Computed values

1. Hf₂ZrCN₂ in P3̄m1, trigonal, (101̄0) surface plane, 11.3 Å thick: GGA-PBE mean distance to the nearest neighbour 2.178 Å, distance between the film's outermost nuclei 9.915 Å, shortest distance between two atoms 2.027 Å
2. hexagonal WSi2 in P6222, (0001) surface, 11.0 Å film: GGA-PBEsol surface energy 2.19 J/m²
3. MgO in Fm-3m, (110) surface, 22.5 Å film: HSE03 theoretical band gap 3.24 eV; vs experiment: bulk MgO (Fm-3m): band gap = 7.7 eV (approximate)
4. ordered In₀.₅Ga₀.₅S in P3m1, trigonal, 2D sheet, 4-layer: r²SCAN (remark: doubtful) electron affinity 5.31 eV
5. TiSi₃C₄ in P3m1, trigonal, (112̄0) surface plane, 7.8 Å thick: AM05 ionization energy 4.45 eV
6. Sb₂STe₂ in R3m, rhombohedral: DFT-LDA (remark: doubtful: the k-points may have missed a band edge, or a crossing of bands) theoretical band gap 0.40 eV
7. ordered Si₁.₅Ge₀.₅C in I4̄m2, tetragonal, (100) surface plane, 6.5 Å thick: GGA-PBEsol density of states within about 0.2 eV of the Fermi level 0.200 states/eV per atom
8. aluminum arsenide, (110) surface plane, 12.0 Å thick: WC theoretical smallest direct gap 1.524 eV; vs experiment: bulk AlAs (zinc blende, F-43m): smallest direct gap = 3.03 eV (300 K)
9. Ir-Cu-Al compound IrCu₂Al₃ in Cmmm, orthorhombic: GGA-PBEsol density of states within about 0.2 eV of the Fermi level 0.242 states/eV per atom, shear modulus (Hill average) 66.64 GPa, Young's modulus (Hill average) 176.6 GPa, Poisson's ratio (Hill average) 0.325, longitudinal speed of sound in a polycrystal 5.504 km/s, transverse speed of sound in a polycrystal 2.804 km/s
10. ordered PdGe₀.₅Si₀.₅ in Pmn2₁, orthorhombic, (100) surface plane, 3.4 Å thick: GGA-PBE (remark: doubtful: it includes the strain energy of another functional's geometry) surface energy 1.15 J/m²
11. Ca-Li compound CaLi₂ in I4₁/amd, tetragonal, Ba incorporated on the Ca sublattice (BaCa), 1/8 substitution: GGA-PBEsol density of states within about 0.4 eV of the Fermi level 0.773 states/eV per atom
12. MgZn₂S₂Se in P3m1, trigonal, (112̄0) surface plane, 3.9 Å thick: GGA-PBEsol ionization energy 6.12 eV
13. Co-Ag-Cu compound Co₂AgCu₄ in C2/m, monoclinic: GGA-PBE density of states within about 0.2 eV of the Fermi level 0.793 states/eV per atom, spin polarisation near the Fermi level -63.50 %, largest spin moment on one atom 1.669 μB
14. hafnium tin oxide (HfSnO₄) in Cmmm, orthorhombic, (100) surface plane, 6.7 Å thick: HSE06@PBE electron affinity 5.48 eV
15. CdHgSTe in R3m, rhombohedral, (112̄0) surface plane, 8.7 Å thick: PBE+D3 electron affinity 4.41 eV
16. AgGaSeTe in P3m1, (11-20) surface, 5.8 Å film: GGA-PBEsol (remark: doubtful: the cells may differ in a second way, such as a distortion that only some of them made, so their differences needn't come from the stated change) theoretical band gap 0.97 eV
17. rhombohedral tungsten disulfide, 2D sheet, 5-layer: LDA (VWN) theoretical band gap 0.86 eV; vs experiment: WS2 (R3m): optical gap = 1.95 eV (film, 1 layer, 295 K, micro-photoluminescence peak)
18. ordered In₀.₅Al₀.₅N in Cm, monoclinic, Si incorporated on the N sublattice (SiN) (next to 3 Al and 1 In), +1% biaxial strain in the (101̄0) plane (indexed on the ordered cell), 1 in 16: PBEsol+D3 net spin moment of the cell 1 μB, largest spin moment on one atom 0.346 μB
19. W₃MoSe₄Te₄ in Pmm2, orthorhombic: AM05 theoretical widest gap near the Fermi level 0.681 eV, theoretical gap between filled and empty levels 0.681 eV
20. Si₄C₂SnGe in Pm, monoclinic, Sb incorporated on the Ge sublattice (SbGe), 1/4 substitution: GGA-PBE lattice constant a 5.142 Å, lattice constant b 3.701 Å, lattice constant c 7.289 Å, mean distance from the doped site to its 3 nearest neighbours 2.303 Å, change in volume per atom 1.892 %
21. cesium indium iodide (CsInI₂) in P3̄m1, trigonal, (101̄0) surface plane, 17.9 Å thick: r²SCAN electron affinity 2.55 eV
22. WMoS₂Te₂, 2D sheet: GGA-PBEsol (remark: doubtful) electron affinity 4.76 eV
23. beta-CdH₂O₂, 2D sheet, 3-layer: DFT-LDA theoretical smallest direct gap 1.796 eV
24. CuPt-type In₀.₅Ga₀.₅P, (112̄0) surface plane, 6.1 Å thick: GGA-PBE theoretical band gap 0.63 eV; vs experiment: bulk In0.5Ga0.5P (CuPt-ordered, R3m): band gap = 1.85 eV (298 K, ordered alloy, smallest gap observed)
25. TiVO4 in Cmmm, (010) surface, 6.6 Å film: r²SCAN electron affinity 5.36 eV
26. As2Se3 in C2/m: PBE+D3(BJ) (remark: doubtful) theoretical widest gap near the Fermi level 0.580 eV, theoretical gap between filled and empty levels 0.580 eV; vs experiment: As2Se3 (amorphous): optical gap = 1.8 eV (bulk glass)
27. Fe3Co in P4/mmm: r²SCAN+rVV10 density of states within about 0.4 eV of the Fermi level 0.441 states/eV per atom, spin polarisation near the Fermi level -39.29 %, largest spin moment on one atom 2.808 μB
28. Ga2AlInO6 in R3: GGA-PBE theoretical widest gap near the Fermi level 2.740 eV, theoretical gap between filled and empty levels 2.740 eV
29. BiSbTe3 in R3m, sheet, 1 layer: revPBE+D3 theoretical smallest direct gap 1.049 eV
30. BaH2 in Pnma, (100) surface, 13.3 Å film: HSE06@PBE theoretical band gap 3.83 eV
31. scandium indium oxide (ScIn₃O₆) in Pc, monoclinic: SCAN electron effective mass 0.28 electron masses
32. W-Mo compound W₂Mo₅ in C2/m, monoclinic, Cr incorporated on the Mo sublattice (CrMo) (site 3 of 3), 1/20 substitution: PET-OMat-S (machine-learned potential) substitution energy 0.37 eV